Simulation summary

| crystal | space group | system | lab value | method | remark | result |
|---|---|---|---|---|---|---|
| iron monosilicide(10-10) surface | P6_3/mmc, #194 | thickness t = 4.8 Å | - | GGA-PBE | - | electron work function 4.51 eV |
| cubic perovskite caesium calcium chloride | - | - | a = 5.399 Å (cubic perovskite, 260 K, neutron powder diffraction), density 2.9 g/cm³ | GGA-PBE | - | unit-cell edge length a 5.465 Å; density 2.841 g/cm^3; mean NN distance 2.959 Å; average nearest-neighbor distance around Cl (CN = 2) 2.733 Å |
| In3AlGa2N6 | Cm | - | - | PET-OMat-S (machine-learned potential) | - | formation enthalpy -0.35 eV atom⁻¹ |
| TiNbC2(10-10) surface | R-3m, #166 | thickness t = 3.6 Å | - | r²SCAN | - | electron work function 3.53 eV |
| TaNb2N3(010) surface | Amm2, #38 | thickness t = 7.4 Å | - | GGA-PBE | - | surface energy per unit area 2.92 J m-2 |
| InGaScAlO6 | R3, #146 | - | - | GGA-PBEsol | - | formation enthalpy -2.54 eV atom⁻¹ |
| ordered Ta0.5Nb0.5(010) surface | Cmmm, #65 | thickness t = 9.3 Å | - | GGA-PBEsol | - | electron work function 4.77 eV |
| rhombohedral elemental antimony(0001) surface | R-3m, #166 | thickness t = 14.7 Å | - | GGA-PBE | doubtful: it includes the strain energy of another functional's geometry | surface energy per unit area 0.11 J m-2 |
| Ge3SSeTe | P3m1, #156 | Al atom occupying a Ge lattice site (next to 3 S and 3 Se), on 1 of 12 sublattice sites | - | GGA-PBEsol | - | substitutional energy -0.42 eV |
| hafnium orthosilicate(110) surface | I4_1/amd, #141 | thickness t = 4.7 Å | - | r²SCAN | - | valence band maximum below the vacuum level 8.22 eV |
| Pt | Fm-3m | (110) surface, 20.8 Å film | - | LDA | - | average DOS within approximately ±0.2 eV of the Fermi level 1.788 states/eV per atom |
| TiNiSi | F-43m, #216 | - | - | GGA-PBEsol | - | hole effective mass (harmonic mean over directions) 1.120 mₑ |
| LaAu2(10-11) surface | P6/mmm, #191 | thickness t = 5.4 Å | - | GGA-PBEsol | - | computed band gap 0.00 eV |
| rock-salt magnesium selenide(001) surface | - | thickness t = 8.2 Å | - | GGA-PBEsol | - | surface energy per unit area 0.43 J m-2 |
| Mg3ZnS3O | Amm2, #38 | neutral missing Mg atom (next to 2 O), supercell size: 32 atoms, reference: pure elements | - | r²SCAN | - | ΔEf 5.79 eV |
| monostrontium ruthenate | I4/mcm, #140 | - | SrRuO3 (Pnma): ordered moment 1.4 μB (for Ru, neutron powder diffraction) | GGA-PBE | - | average DOS within approximately ±0.4 eV of the Fermi level 0.503 states/eV per atom; spin polarisation in the vicinity of the Fermi level -27.97 %; largest local magnetic moment (spin contribution) 1.316 μB |